[GGA-PBEsol] Cd4S2SeTe (P3m1), -3% uniaxial strain along [0001], other dimensions held (remark: doubtful: the gap is so narrow that the bands may be crossed or inverted): computed direct gap Eg,dir = 0.051 eV
[rVV10] RhPdIn2 (P4/mmm), P4/mmm order with 67% unlike pairs (remark: doubtful): density of states within about 0.4 eV of the Fermi energy = 0.515 states/eV per atom, relative energy vs. Fm-3m ordering = -10.79 meV atom⁻¹
[r²SCAN] AgCuGeHgTe4 (I-4), uniaxial [110] strain of +1.6%, laterally clamped: average nearest-neighbor distance ⟨dNN⟩ = 2.647 Å, shortest Cu–neighbor distance in the first coordination shell = 2.572 Å, first-shell Cu bond distance (max.) = 2.575 Å
[GGA-PBEsol] tetragonal calcium titanium trioxide perovskite, +2.4% [100] uniaxial strain: atomic volume = 11.2 Å3/atom [expt.: unstrained CaTiO3 (I4/mcm): volume 11.76 Å³/atom (298 K, diffraction)]
[r²SCAN] stannite-type CZGeSe, under 0.5 GPa pressure: a-axis lattice constant = 5.567 Å, unit cell dimension c = 11.17 Å, volumetric mass density = 5.575 g/cm3, average nearest-neighbor distance ⟨dNN⟩ = 2.400 Å, shortest Cu–neighbor distance in the first coordination shell = 2.387 Å, first-shell Cu bond distance (max.) = 2.387 Å [expt.: Cu2ZnGeSe4 (I-42m) at ambient pressure: a = 5.606 Å (reported as stannite, Cu/Zn disorder likely, X-ray diffraction); Cu2ZnGeSe4 (tetragonal stannite, I-42m) at ambient pressure: density 5.54 g/cm³ (calculated from X-ray cell)]
[LDA] C2H6Se6 (P2_1/c) (remark: doubtful: it includes the strain energy of another functional's geometry): ΔEf = 0.25 eV atom⁻¹
[evGW0@r2SCAN] OSr2Te (P4/nmm), under 6 GPa pressure: computed direct gap Eg,dir = 3.119 eV, median of the energy distribution of optical transitions = 7.417 eV
[WC] Ag3Fe (Pm-3m) (remark: not the ground state): elastic stiffness c11 = 133.3 GPa, elastic stiffness c12 = 115.4 GPa, elastic stiffness c44 = 17.99 GPa, Poisson's ratio (Hill) = 0.446, longitudinal wave velocity of the polycrystalline aggregate = 3.764 km/s, vt (polycrystal) = 1.175 km/s
[LAK] C6HfSi2Ta3 (P3m1): density of states within about 0.4 eV of the Fermi energy = 0.214 states/eV per atom
[GGA-PBEsol] In3NP2 (P3m1), +1.6% biaxial strain parallel to (0001): strain energy = 4.365 meV atom⁻¹, avg. in-plane stress (+ = tension) = 2.090 GPa
[r²SCAN] Ca7Bi3O2 (I4/mmm), +2.4% biaxial strain in the (001) plane (remark: doubtful): strain energy = 5.770 meV atom⁻¹
[HSE06] Bi2SnZn (Pmmn), -1% [001] uniaxial strain: computed E_gap = 0.00 eV